Calculated properties

B2 Ba1 O6 Y1 in R-3, #148 by HSE06 => computed bandgap 0.00 eV
Ge2 Ru6 Si1 in P-6, #174 by LDA => atomic volume 13.6 Å³/atom
Cu7 Ge1 in Fm-3m, #225, +0.75% shear strain between [110] and [001] by HISS+SOC => DOS near E_F (about ±0.2 eV) 0.220 states/eV per atom, energy difference ΔE with respect to the unstrained lattice 0.180 meV atom⁻¹, shear stress 0.633 GPa
tetragonal BaPbO3 in I4/mcm, #140, -2% biaxial strain in the (100) plane by r2SCAN => lowest q = 0 optical phonon frequency ν_opt (minus sign if imaginary) -88.38 cm-1
Au1 Ga1 S1 Se1 in P63mc, #186 by r2SCAN+D3(BJ)-ATM => atomic volume 23.0 Å³/atom
Bi1 Cu3 S4 in P-43m, #215 by SOGGA => atomic volume 19.5 Å³/atom
Ba1 Se3 in P-421m, #113, +1.2% uniaxial strain along [100] by PBEsol => atomic volume 27.0 Å³/atom [experiment: unstrained Ba1 Se3 (P-421m): volume 28.15 Å³/atom (diffraction)]
C1 Si3 in P63mc, #186 by GFN1-xTB (tight binding) => DOS near E_F (about ±0.2 eV) 0.043 states/eV per atom
As2 Ga1 In3 P1 Sb1 in Cm, #8 by HSE06 => E_f -0.30 eV atom⁻¹
In2 N5 Sc2 Y1 in Cm, #8 by PBEsol => orientationally averaged electronic relative permittivity ε_r,∞ 9.595, polarization-averaged long-wavelength refractive index 3.098
Ba1 Cu2 P2 in P4/nmm, #129 by AM05 => E_f -0.54 eV atom⁻¹
Au1 O2 Sr1 in C2/m, #12 by PET-OMAD-S (machine-learned potential) => atomic volume 15.4 Å³/atom
Pd1 Pt5 in Cmmm, #65 by PBEsol => lowest q = 0 optical phonon frequency ν_opt (minus sign if imaginary) 106.2 cm-1
In3 N5 Sc2 in Imm2, #44 by r2SCAN+rVV10 => E_f -0.84 eV atom⁻¹
As4 Mg1 O8 in P-1, #2 by MACE-MPA-0 (machine-learned potential) => bulk modulus B_0 33 GPa
Al1 In3 O6 in R3, #146 by SevenNet-0 (machine-learned potential) => G_H 64.18 GPa, E_VRH 169.8 GPa, C11 278.1 GPa, C12 141.5 GPa, C13 103.7 GPa, C33 212.4 GPa
galena (PbS), +3% uniaxial strain along [110] by rVV10 => computed bandgap 0.26 eV [experiment: unstrained PbS (NaCl type, Fm-3m): band gap 0.42 eV]
RbHS in P21/m, -1.5% biaxial strain in the (010) plane by RS-DDH => computed lowest direct band-gap energy E_dir 5.854 eV
Ca2 O3 Zn1 in P-3m1, #164 by r2SCAN => density 4.372 g cm⁻³, average nearest-neighbour interatomic distance 2.284 angstrom, unit cell dimension a 3.284 angstrom, length of lattice vector c 7.870 angstrom, mean distance between the zinc site and the 6 closest atoms 2.220 angstrom
Ba1 La1 O6 Ru1 Sr1 in R3, #146 by PBEsol+SOC (remark: not the ground state) => largest local spin magnetic moment μ_spin 1.933 μB, largest absolute orbital contribution to an atom's magnetic moment 0.032 μB
Mg2Zn4S3Te3 in P3m1 by LAK => directional harmonic mean hole mass ⟨1/m_h*⟩⁻¹ 0.357 m₀
Au2 Br1 I1 in P-421m, #113, +0.5% uniaxial strain along [110] by r2SCAN+D3(BJ) => computed bandgap 1.86 eV
Rh1 Zr1 in Pnma, #62 by LDA => atomic volume 17.3 Å³/atom [experiment: volume 19.66 Å³/atom (diffraction)]
Ag3 Ca1 Si2 in Cmmm, #65 by HSEsol+SOC => atomic volume 18.3 Å³/atom
Ca1 Cl4 Zn1 in I41/a, #88 by PBEsol => G_H 15.58 GPa, E_VRH 41.55 GPa, C11 72.85 GPa, C12 32.81 GPa, C13 28.02 GPa, C33 55.68 GPa
Mo2C in P-3m1 by LDA => DOS near E_F (about ±0.2 eV) 0.473 states/eV per atom, mean Fermi velocity ⟨v_F⟩ 6.346 10⁵ m/s
F1 Ge1 La1 N2 in Cmcm, #63, -2.4% uniaxial strain along [100] by DD-RSH-CAM => computed bandgap 3.36 eV
Ba4 Bi1 O1 Sb1 in I4mm, #107 by TASK => m_e* 0.29 m₀
Ca3 O4 Sr1 in Pm-3m, #221, +3% biaxial strain in the (001) plane, other dimensions held by r2SCAN+D3(BJ)-ATM (remark: without LO-TO splitting) => top zone-centre optical mode 408 cm-1
Au9 Li1 Pd2 in P-3m1, #164 by LDA (VWN) => DOS near E_F (about ±0.4 eV) 0.338 states/eV per atom
Ge4 Sn1 Te5 in R-3m, #166 by r2SCAN+rVV10 (remark: doubtful: it includes the strain energy of another functional's geometry) => E_f -0.07 eV atom⁻¹
Cl5 Cs2 Sc1 in P4/mmm, #123 by PBEsol => lowest q = 0 optical phonon frequency ν_opt (minus sign if imaginary) 39.99 cm-1, orientationally averaged electronic relative permittivity ε_r,∞ 2.766, polarization-averaged long-wavelength refractive index 1.663, optical birefringence (extraordinary minus ordinary) 0.063